Computed values

With HSEsol, we obtain for cubic perovskite lanthanum scandium oxide [Pm-3m, No. 221] a calculated lowest direct bandgap of 4.126 eV. In experiments on LaScO3 (Pnma), the band gap is 6.0 eV (onset of optical conductivity).
With PBEsol, we obtain for CsCl-type ruthenium monoaluminide (-0.5% biaxial strain in the (111) plane) a lowest zone-center optical phonon frequency (negative if imaginary) of 319.1 cm^-1.
With MACE-MPA-0 (machine-learned potential), we obtain for CuCrTiSe4 [Ima2, No. 46] (remark: doubtful; without LO-TO splitting) an ω_max(Γ) of 252 cm^-1.
Calculations on Ti2NbCo9 [Cmmm, No. 65] (+3.6% uniaxial strain along [100]) with r2SCAN yield a mean atomic volume of 11 Å³ per atom.
With PBEsol, we obtain for a sheet of Cr2PbGeI2 (remark: doubtful) an E_vac − EF of 4.5 eV.
With PBEsol, we obtain for Sc5Ga2N7 [C2/m, No. 12] an average distance from the Ga site to its 6 nearest neighbors of 2.188 angstrom.
With PET-OMat-S (machine-learned potential), we obtain for C11b tungsten silicide (-2.25% biaxial strain in the (100) plane) a mean atomic volume of 13 Å³ per atom. Measurements on unstrained WSi2 (I4/mmm) find a volume of 13.48 Å³/atom (diffraction).
Calculations on ordered W0.5Mo0.5S1.5Te0.5 [P3m1, No. 156] (+3% biaxial strain in the (0001) plane, other dimensions held) with PET-OMAD-S+D3(BJ) (machine-learned potential) yield a strain energy of 26.74 meV atom⁻¹ and an average in-plane stress (σxx + σyy)/2 (tensile > 0) of 7.462 GPa.
Calculations on TaWAl2N4 [P3m1, No. 156] with PBE yield a calculated Eg of 0.0 eV.
With PBE, we obtain for TiWN [P3m1] (-1.5% uniaxial strain along [0001]) a mean transverse normal strain of 0.465 %.
With r²SCAN+rVV10, we obtain for ZnSnN2 (zinc tin nitride) [R3m, No. 160] (+1% biaxial strain in the (0001) plane) a strain energy of 2.736 meV atom⁻¹ and an average in-plane stress (σxx + σyy)/2 (tensile > 0) of 3.229 GPa.
Calculations on Co3Sn2Te2 [R-3m, No. 166] with SevenNet-0 (machine-learned potential) yield a C44 of 52.71 GPa, a Poisson's ratio (Voigt–Reuss–Hill average) of 0.350, an aggregate compressional wave velocity VP of 4.457 km s⁻¹, an aggregate shear-wave velocity VS of 2.142 km s⁻¹ and a Debye temperature from elastic constants of 269.9 K.
With MACE-MPA-0 (machine-learned potential), we obtain for K2TaSbO6 [Fm-3m, No. 225] a heat of formation of -2.3 eV atom⁻¹.
Calculations on La2FeO4 [I4/mmm, No. 139] with r2SCAN yield a magnetization M of 0.5 μB/atom.
With PBEsol, we obtain for CoNi2Al3 [P4/mmm, No. 123] (+1% biaxial strain in the (001) plane) a mean atomic volume of 12 Å³ per atom.
Calculations on zinc-blende indium monophosphide with GW (G0W0@PBE) yield a calculated Eg of 1.0 eV. In the lab, InP (F-43m) shows a band gap of 1.34 eV (298 K).
Calculations on SrZr3O6 [R32, No. 155] (at 10 GPa) with MACE-MPA-0+D3(BJ) (machine-learned potential) yield a mean atomic volume of 13 Å³ per atom.
Calculations on Na3BiSbCl9 [P3m1, No. 156] with PBE yield an orientationally averaged effective hole mass (harmonic average) of 0.710 m₀.
With PBE, we obtain for InGa2N3 [P63mc, No. 186] (-0.5% biaxial strain in the (0001) plane) a lattice strain perpendicular to the (0001) planes of 0.255 %.
With SevenNet-0 (machine-learned potential), we obtain for CaMgFeH6 [F-43m, No. 216] (+1.5% biaxial strain in the (110) plane) a strain energy of -0.721 meV atom⁻¹ and an average in-plane stress (σxx + σyy)/2 (tensile > 0) of 0.801 GPa.
Calculations on MoFeGe [P-62m, No. 189] with PET-OMat-S (machine-learned potential) (remark: not the ground state) yield a bulk modulus K of 163 GPa.
With MACE-MPA-0 (machine-learned potential), we obtain for ordered Si2.5Ge0.5N4 [Pm, No. 6] (+3% biaxial strain in the (001) plane) a mean atomic volume of 11 Å³ per atom.
With r²SCAN+D3(BJ), we obtain for In6Se5S [Cm, No. 8] a lattice parameter along the a axis of 20.38 angstrom, a length of lattice vector b of 3.998 angstrom, a length of lattice vector c of 9.581 angstrom, a crystal density of 5.314 g/cm3, a mean nearest-neighbour distance of 2.614 angstrom and a conventional unit-cell parameter β of 116.7 °.
With RPBE, we obtain for wurtzite CuCl [P63mc] (-1.6% uniaxial strain along [1-100]) a mean atomic volume of 21 Å³ per atom. In experiments on unstrained CuCl (P63mc), the volume is 21.25 Å³/atom (diffraction).
With LDA, we obtain for Hf2Ti2VN5 [R3m] a mean atomic volume of 10 Å³ per atom.
With MACE-MPA-0+D3(BJ) (machine-learned potential), we obtain for SnSi2O6 [C222, No. 21] a mean atomic volume of 16 Å³ per atom.
With CHGNet 0.3.0+D3(BJ) (machine-learned potential), we obtain for ordered Cs0.5Na0.5F [R-3m, No. 166] a mean atomic volume of 19 Å³ per atom.
Calculations on ordered Si0.5Ge0.5 [P3m1, No. 156] with GW (G0W0@PBE) yield a calculated lowest direct bandgap of 0.898 eV.
With PBEsol, we obtain for Co3Ni2Si10 [C2/m, No. 12] a lowest zone-center optical phonon frequency (negative if imaginary) of 73.11 cm^-1.
With PET-OMat-S (machine-learned potential), we obtain for Ba2TiNbO6 [P4/mmm, No. 123] (-1% biaxial strain in the (001) plane) a strain energy of 2.948 meV atom⁻¹ and an average in-plane stress (σxx + σyy)/2 (tensile > 0) of -3.462 GPa.
With PBE, we obtain for MgZnSe2 [R-3m] (-1% uniaxial strain along [0001]) a lattice parameter along the a axis of 3.859 angstrom, a length of lattice vector c of 18.65 angstrom, a crystal density of 5.127 g/cm3, a mean nearest-neighbour distance of 2.703 angstrom, a minimum first-shell coordination distance d_min of Se of 2.689 angstrom and a maximum distance from Se to its first-shell neighbors of 2.745 angstrom.
With PBE, we obtain for Sr2ZnBi2 [Ibam, No. 72] (remark: doubtful) a density of electronic states g(E) within roughly 0.2 eV on either side of the Fermi level of 0.082 states/eV per atom.